{"compound": "NiCr2O4", "space_group": "Fd-3m", "method": "MS2", "aggregate shear modulus [GPa]": 63.7, "Young's modulus (isotropic average) [GPa]": 172, "polycrystalline Poisson's ratio ν": 0.346}
{"compound": "rock-salt strontium oxide", "method": "DFT-r2SCAN", "aggregate shear modulus [GPa]": 59.9, "Young's modulus (isotropic average) [GPa]": 148, "polycrystalline Poisson's ratio ν": 0.237, "elastic modulus C11 [GPa]": 184, "elastic modulus C12 [GPa]": 48.9, "elastic modulus C13 [GPa]": 48.9, "expt.": "shear modulus 58.7 GPa, Young's modulus 143 GPa (cubic, polycrystal, 293 K), Poisson's ratio 0.21, C11 173 GPa (NaCl type, single crystal, 298 K), C12 45 GPa (NaCl type, single crystal, 298 K, adiabatic)"}
{"compound": "Bi12 Ge1 O20", "space_group": "I23", "method": "BEEF-vdW", "aggregate shear modulus [GPa]": 27.7, "Young's modulus (isotropic average) [GPa]": 69.8, "polycrystalline Poisson's ratio ν": 0.262, "elastic modulus C11 [GPa]": 102, "elastic modulus C12 [GPa]": 22.2, "elastic modulus C13 [GPa]": 22.2, "expt.": "shear modulus 32 GPa, Young's modulus 82 GPa, Poisson's ratio 0.216 (cubic, single crystal, 295 K, Hill average of single-crystal constants, adiabatic, resonance), C11 126 GPa, C12 29.42 GPa (single crystal)"}
{"compound": "lead germanate", "space_group": "P3", "method": "RPBE", "aggregate shear modulus [GPa]": 15.7, "Young's modulus (isotropic average) [GPa]": 38.2, "polycrystalline Poisson's ratio ν": 0.216, "elastic modulus C11 [GPa]": 49.2, "elastic modulus C12 [GPa]": 17.2, "elastic modulus C13 [GPa]": 6.7, "expt.": "shear modulus 23.91 GPa (trigonal, single crystal, 298 K, Hill average of single-crystal constants, adiabatic, resonance), Poisson's ratio 0.249 (trigonal, single crystal, 298 K, Hill average of single-crystal constants, adiabatic, ultrasonic pulse), C11 68 GPa (298 K, ultrasonic), C12 25.7 GPa (298 K, ultrasonic), C13 17.9 GPa (298 K, ultrasonic pulse superposition)"}
{"compound": "ceria (cerium dioxide)", "method": "optB86b-vdW", "aggregate shear modulus [GPa]": 75.4, "Young's modulus (isotropic average) [GPa]": 199, "polycrystalline Poisson's ratio ν": 0.319, "elastic modulus C11 [GPa]": 341, "elastic modulus C12 [GPa]": 104, "elastic modulus C13 [GPa]": 104, "expt.": "shear modulus 82.7 GPa (cubic fluorite, ceramic, ultrasonic shear sound speed and XRD density), Young's modulus 200 GPa (ceramic, 297 K), Poisson's ratio 0.3 (fluorite), C11 403 GPa (fluorite, single crystal, 298 K), C12 105 GPa (Brillouin scattering)"}
{"compound": "sodium iodide", "space_group": "Fm-3m", "method": "vdW-DF-cx", "aggregate shear modulus [GPa]": 9.56, "Young's modulus (isotropic average) [GPa]": 24.0, "polycrystalline Poisson's ratio ν": 0.256, "elastic modulus C11 [GPa]": 36.7, "elastic modulus C12 [GPa]": 6.2, "elastic modulus C13 [GPa]": 6.2, "expt.": "shear modulus 8.6 GPa (rock salt, single crystal, 295 K, Hill average of single-crystal constants, ultrasonic pulse), Young's modulus 22 GPa, Poisson's ratio 0.28, C11 30.3 GPa (NaCl type, single crystal, 298 K), C12 8.9 GPa (NaCl type, single crystal, 298 K)"}
{"compound": "Ce7 Ni3", "space_group": "P6_3mc", "method": "PBE+D3", "remark": "it relaxed far from the starting structure", "aggregate shear modulus [GPa]": 16.9, "Young's modulus (isotropic average) [GPa]": 46.3, "polycrystalline Poisson's ratio ν": 0.364, "elastic modulus C11 [GPa]": 75.7, "elastic modulus C12 [GPa]": 45.6, "elastic modulus C13 [GPa]": 44.8}
{"compound": "rock-salt lithium chloride", "method": "B3LYP", "aggregate shear modulus [GPa]": 18.7, "Young's modulus (isotropic average) [GPa]": 46.8, "polycrystalline Poisson's ratio ν": 0.253, "elastic modulus C11 [GPa]": 46.7, "elastic modulus C12 [GPa]": 24.0, "elastic modulus C13 [GPa]": 24.0, "expt.": "shear modulus 19.26 GPa (rock salt, 295 K, Hill average of single-crystal constants, ultrasonic pulse), Young's modulus 47.97 GPa (NaCl structure, polycrystal, 298 K, Voigt-Reuss-Hill average of single-crystal constants, from single-crystal elastic constants), Poisson's ratio 0.248 (NaCl structure, polycrystal, 298 K, Voigt-Reuss-Hill average of single-crystal constants, from single-crystal elastic constants), C11 49.27 GPa (single crystal, 295 K), C12 23.1 GPa (single crystal, 295 K)"}
{"compound": "tetraberyllium boride", "space_group": "P4/nmm", "method": "BLYP", "aggregate shear modulus [GPa]": 145, "Young's modulus (isotropic average) [GPa]": 320, "polycrystalline Poisson's ratio ν": 0.106, "elastic modulus C11 [GPa]": 355, "elastic modulus C12 [GPa]": -8.1, "elastic modulus C13 [GPa]": 54.0, "expt.": "shear modulus 135 GPa (ceramic, contains BeO and BeB2 impurities, some porosity), Poisson's ratio 0.094 (ceramic, 1.5% voids)"}
{"compound": "rutile nickel(II) fluoride", "method": "RPBE", "aggregate shear modulus [GPa]": 38.7, "Young's modulus (isotropic average) [GPa]": 102, "polycrystalline Poisson's ratio ν": 0.313, "elastic modulus C11 [GPa]": 113, "elastic modulus C12 [GPa]": 75.4, "elastic modulus C13 [GPa]": 67.9, "expt.": "shear modulus 45.2 GPa (single crystal, Voigt-Reuss-Hill average of measured single-crystal constants), Poisson's ratio 0.331 (rutile, 300 K, Hill average from single-crystal elastic constants, ultrasonic pulse), C11 145 GPa (300 K, ultrasonic pulse superposition), C12 110.4 GPa (300 K, ultrasonic pulse superposition), C13 90.9 GPa (300 K, ultrasonic pulse superposition)"}
{"compound": "NaCl-type lanthanum monotelluride", "method": "vdW-DF2", "aggregate shear modulus [GPa]": 19.1, "Young's modulus (isotropic average) [GPa]": 50.4, "polycrystalline Poisson's ratio ν": 0.318, "elastic modulus C11 [GPa]": 113, "elastic modulus C12 [GPa]": 12.7, "elastic modulus C13 [GPa]": 12.7}
{"compound": "rock-salt ytterbium monosulfide", "method": "r2SCAN+rVV10", "aggregate shear modulus [GPa]": 58.0, "Young's modulus (isotropic average) [GPa]": 137, "polycrystalline Poisson's ratio ν": 0.181, "elastic modulus C11 [GPa]": 193, "elastic modulus C12 [GPa]": 10.9, "elastic modulus C13 [GPa]": 10.9}